DFT (r2SCAN) gives PtSi2 (#205) a root-mean-square band velocity at E_F of 5.96 10⁵ m/s, a plasma energy along the a direction of 5.21 eV, a b-axis plasma energy ħω_p of 5.21 eV and a plasma energy along the c direction of 5.21 eV.

the Boltzmann equation for a metal (r²SCAN, scaled by Ziman's formula, with PBEsol's spin-orbit correction) predicts that W3Ta (#71) has a phonon contribution to the electrical resistivity at 77 K (Ziman formula) of 0.68 μΩ·cm.

DFT (r2SCAN) gives wadeite-type TiTl2Si3O9(10-11) surface a surface formation energy of 1.13 J/m².

r²SCAN+D4 predicts that Cd2Te3I2Br2 (#164) has a formation enthalpy of -0.55 eV/atom.

r²SCAN+rVV10, from the Fermi surface gives BiSb2As (#99) a mean plasma energy ħω_p of 2.34 eV.

r²SCAN+rVV10 predicts that arsenic trisulfide (#161) has an atomic volume of 25.8 Å³/atom. When As2S3 (P21/c) is measured, the volume is 23.14 Å³/atom (diffraction).

DFT (r2SCAN) gives pyrochlore aluminum fluoride (temperature: 300, grain: 1) a κ_L along the highest-κ direction at 300 K (r2SCAN, BTE) of 13.92 W m⁻¹ K⁻¹, a r2SCAN-BTE orientationally averaged lattice thermal conductivity at 300 K in the isotopically pure limit of 13.92 W m⁻¹ K⁻¹, a τ_4ph⁻¹/τ_tot⁻¹ for heat-carrying modes (r2SCAN-BTE, T = 300 K) of 4.3 %, a MFP below which phonons contribute 50% of κ_lat at 300 K (r²SCAN, BTE) of 53.3 nm, a lattice thermal conductivity along the a axis at 300 K from the Boltzmann transport equation with r2SCAN of 13.92 W m⁻¹ K⁻¹ and a lattice contribution to the thermal conductivity along b at 300 K (Boltzmann transport, r2SCAN meta-GGA) of 13.92 W m⁻¹ K⁻¹. In experiments on AlF3 (phase not stated), the thermal conductivity is 0.31 W/(m K) (cross-plane, 0.194-0.544 um film on sapphire).

Boltzmann equation in r²SCAN, with Cu's mass set to 6.9 gives delafossite copper aluminum oxide (#166) (temperature: 300, mass of: Cu, mass: 6.9) a wave-like tunneling fraction of the lattice thermal conductivity at 300 K from the Boltzmann transport equation in r2SCAN with the mass of one element altered of 0.27 %, a r2SCAN BTE 4ph share of heat-carrying phonon scattering at T = 300 K with mass substitution on one element of 9.4 %, a κ-weighted median phonon MFP at 300 K with mass substitution on one element (Boltzmann transport, r2SCAN meta-GGA) of 80.8 nm, an a-axis lattice thermal conductivity κ_lat at 300 K with mass substitution on one element (r2SCAN, phonon BTE) of 58.41 W m⁻¹ K⁻¹, a κ_l,b (300 K, BTE, r2SCAN, mass substitution on one element) of 58.41 W m⁻¹ K⁻¹ and a lattice thermal conductivity along the c axis at 300 K (BTE, r2SCAN, one element's mass modified) of 70.52 W m⁻¹ K⁻¹.